DFT results

LDA predicts that an atomically thin sheet of TiS2 (titanium disulfide) in P-3m1, no. 164 (2-layer-thick film) has a calculated band gap of 0.00 eV. In experiments on TiS2 (P-3m1), the band gap is 1.0 eV (film, 1 layer, ARPES). HSE06@PBE gives the (1 1 1) surface plane of CaCl2 (calcium chloride) in Fm-3m, no. 225 (film thickness 7.6 Å) a calculated band gap of 6.58 eV. Experimentally, bulk CaCl2 (Pnnm) has a band gap of 10.5 eV (single crystal, XPS and quantum yield). HSE06@PBE gives the (0 1 0) surface plane of alpha-lead fluoride in Pnma, no. 62 (film thickness 3.9 Å) a calculated band gap of 5.89 eV. Experiment gives bulk PbF2 (cubic, Fm-3m) a band gap of 5.0 eV. HSE03 gives CdMg5Se6 in P3m1 a calculated band gap of 2.75 eV. RPBE predicts that the (11-20) surface of InGaSbAs in R3m (8.8 Å film) has a calculated band gap of 0.76 eV. r2SCAN gives an atomically thin sheet of ZrSSe a calculated band gap of 0.96 eV. HSE03 gives Sn2PbCdSeTe3 in Pmmm a calculated band gap of 0.00 eV. PBE0@PBE predicts that the (11-20) surface plane of Al2PSb in R3m, no. 160 (film thickness 8.3 Å) has a calculated band gap of 2.16 eV. LDA gives a (11-20) thin film of CdS (cadmium sulfide) (film thickness ~8 Å) a calculated band gap of 1.73 eV. PBEsol gives Ag2InGaSe4 in I-4 a calculated band gap of 0.00 eV. In the lab, AgGa0.5In0.5Se2 (alloy, I-42d) shows a band gap of 1.4 eV (optical transmission edge). HSE06@PBE predicts that the (11-20) surface plane of AlGaInP3 in P3m1, no. 156 (film thickness 5.9 Å) has a calculated band gap of 1.20 eV. HSE06@PBE gives the (11-20) surface plane of wurtzite magnesium oxide in P63mc, no. 186 (film thickness 5.0 Å) a calculated band gap of 4.37 eV. Measurements on bulk MgO (Fm-3m) find a band gap of 7.83 eV. PBEsol+D3(BJ) predicts that a sheet of rhombohedral Sb2Se3 in R-3m (2 layers) has a calculated band gap of 0.22 eV. As measured, bulk Sb2Se3 (Pnma) has a band gap of 1.2 eV (300 K). PBEsol gives the (0 1 0) surface plane of Hf4CN3 in C2/m, no. 12 (film thickness 8.0 Å) a calculated band gap of 0.00 eV. LDA gives the (1 0 1) surface plane of tetragonal thallium indium diselenide (film thickness 7.8 Å) a calculated band gap of 1.28 eV. In the lab, bulk TlInSe2 (I4/mcm) shows a band gap of 1.1 eV. PBEsol gives AlGaF6 in P4/mmm a calculated band gap of 5.11 eV. BLYP gives the (1 1 0) surface plane of rock salt cadmium oxide (film thickness 8.3 Å) a calculated band gap of 0.00 eV. In the lab, bulk CdO (Fm-3m) shows a band gap of 0.84 eV (100 K, thermoreflectance). B3LYP predicts that NbPb2ScO6 in Amm2, no. 38 has a calculated band gap of 4.28 eV. As measured, NbPb2ScO6 (alloy, Pm-3m) has a band gap of 3.2 eV (optical absorption edge). PBE predicts that the (0 0 1) surface plane of MoFeSi2 in P21, no. 4 (film thickness 4.7 Å) has a calculated band gap of 0.00 eV. HSE06 gives the (0 1 0) surface plane of SnGeTe2 in Cm, no. 8 (film thickness 8.6 Å) a calculated band gap of 0.87 eV. PBE gives HfSi2N4 in Pm, no. 6 a calculated band gap of 2.42 eV. HSE06@PBE predicts that Mg3ZnO4 in Cmmm has a calculated band gap of 5.00 eV. WC gives Sn3GaZr5 in P63/mcm, no. 193 a calculated band gap of 0.00 eV. PBE0@PBE gives an atomically thin sheet of ZrHf2S6 in C2/m, no. 12 (2-layer-thick film) a calculated band gap of 2.63 eV. LAK gives the (0 0 1) surface plane of tetragonal silver(II) oxide (film thickness 4.6 Å) a calculated band gap of 0.00 eV. In the lab, bulk AgO (P21/c) shows a band gap of 1.1 eV (upper end of a quoted experimental range). PBE gives PtNa2As2 in Cmcm, no. 63 a calculated band gap of 0.00 eV. revPBE predicts that a (111) thin film of Ag (silver) (film thickness ~12 Å) has a calculated band gap of 0.00 eV. LDA gives an atomically thin sheet of 1T-TiSSe in P3m1, no. 156 (2-layer-thick film) a calculated band gap of 0.00 eV. B3LYP+D3(BJ) predicts that Ti2SnHfO8 in C2, no. 5 has a calculated band gap of 4.14 eV. HSE03 gives the (1 1 1) surface plane of Cu2O (cuprous oxide) in Pn-3m, no. 224 (film thickness 9.8 Å) a calculated band gap of 1.63 eV. As measured, bulk Cu2O (Pn-3m) has a band gap of 2.17 eV. HSE06@PBE predicts that the (0 0 1) surface plane of Al2SiO5 in Cmcm, no. 63 (film thickness 9.1 Å) has a calculated band gap of 7.11 eV. Experimentally, bulk Al2SiO5 (Pnma) has a band gap of 9.1 eV (single crystal, XPS valence edge plus core-level electron energy loss onset). rev-vdW-DF2 gives a sheet of GeSb2Te4 in R3m (1 layer) a calculated band gap of 0.39 eV.